DFT results

DFT-HSE06 run on CsKSe (space group P4/nmm) finished: volume = 40.5 Å³ per atom
MACE-MPA-0+D3(BJ) (machine-learned potential) run on LuGaAl2Se6 (space group R3m) finished: volume = 24.0 Å³ per atom
BLYP run on Li3PTeSe3 (space group Cm), +0.75% (100) biaxial strain finished: volume = 26.7 Å³ per atom
DFT-r2SCAN run on hcp Fe, +0.75% (11-20) biaxial strain finished: volume = 10.0 Å³ per atom [lab value: unstrained Fe (Im-3m): volume = 11.78 Å³/atom (298 K, diffraction)]
DFT (LDA) run on Ta3Nb3Ru2 (space group I4mm) finished: volume = 16.2 Å³ per atom
DFT-PBEsol run on HfPdAgAl (space group F-43m) finished: volume = 16.6 Å³ per atom
GFN1-xTB (tight binding) run on SnGe (space group P-6m2) finished: volume = 28.3 Å³ per atom
r²SCAN+D3(BJ) run on In2Se2BrI (space group Cm) finished: volume = 33.1 Å³ per atom
DFT-PBEsol run on GeSi5C2 (space group Pmm2) finished: volume = 14.7 Å³ per atom
DFT (LDA) run on MnP-type PtGe (space group Pnma), +3% biaxial strain in the (001) plane finished: volume = 16.2 Å³ per atom [lab value: unstrained PtGe (Pnma): volume = 16.08 Å³/atom (diffraction)]
DFT-HSE06 run on KNO3 (space group R32) finished: volume = 17.8 Å³ per atom [lab value: KNO3 (R3m): volume = 15.04 Å³/atom (123 K, diffraction)]
MACE-MPA-0 (machine-learned potential) run on Sn3Ge5 (space group Cm), +2% (001) biaxial strain finished: volume = 28.2 Å³ per atom
DFT-PBEsol run on Cu2Te2S (space group C2/m) finished: volume = 21.9 Å³ per atom
DFT-r2SCAN run on Al4NAs3 (space group Amm2), +3% (010) biaxial strain finished: volume = 20.0 Å³ per atom
WC run on ScCdNi4 (space group F-43m) finished: volume = 13.0 Å³ per atom
MACE-MPA-0 (machine-learned potential) run on TaNiAl (space group P-6m2) finished: volume = 14.4 Å³ per atom
DFT-PBEsol run on A15 Ta3Au, -1% (001) biaxial strain finished: volume = 17.1 Å³ per atom [lab value: unstrained Ta3Au (Pm-3n): volume = 17.78 Å³/atom (diffraction)]
DFT (LDA) run on Hf2PtNiGe2 (space group R3m) finished: volume = 17.2 Å³ per atom
DFT-r2SCAN run on Sn2Si3 (space group Imm2) finished: volume = 25.6 Å³ per atom
vdW-DF-cx run on BiAsSe2Te (space group P2_1/m), at 3 GPa finished: volume = 25.6 Å³ per atom
MACE-MPA-0 (machine-learned potential) run on D022 VAl3, uniaxial [100] strain of +1.6% finished: volume = 14.3 Å³ per atom
DFT-PBEsol run on Mg2ZnO3 (space group Pmmm) finished: volume = 9.5 Å³ per atom
MACE-MPA-0 (machine-learned potential) run on B19 MoIr (space group Pmma), -1% uniaxial strain along [001] finished: volume = 14.8 Å³ per atom [lab value: unstrained MoIr (Pmma): volume = 14.64 Å³/atom (diffraction)]
r²SCAN+SOC run on Mo2Ru4AgAl (space group R-3m) finished: volume = 14.5 Å³ per atom
MACE-MPA-0+D3(BJ) (machine-learned potential) run on SOCl2 (space group P2_1/m), at 4 GPa finished: volume = 19.7 Å³ per atom
DFT-r2SCAN run on Sr2SnPbSi (space group Pm), +2.4% (010) biaxial strain finished: volume = 32.4 Å³ per atom
DFT-r2SCAN run on ZrTaZn (space group Imma) finished: volume = 18.7 Å³ per atom
DFT-PBEsol run on InNbO4 (space group C2/m) finished: volume = 14.2 Å³ per atom [lab value: InNbO4 (P2/c): volume = 11.96 Å³/atom (diffraction)]
r²SCAN+rVV10 run on GeS2 (space group Cmc2_1) finished: volume = 19.8 Å³ per atom [lab value: GeS2 (I-42d): volume = 22.88 Å³/atom (diffraction)]
DFT-PBEsol run on VPdGeSi (space group Pmn21) finished: volume = 14.4 Å³ per atom
BLYP run on Y2NO (space group C2/m) finished: volume = 14.9 Å³ per atom
DFT-PBEsol run on ScGa2AlN4 (space group P2/m) finished: volume = 9.6 Å³ per atom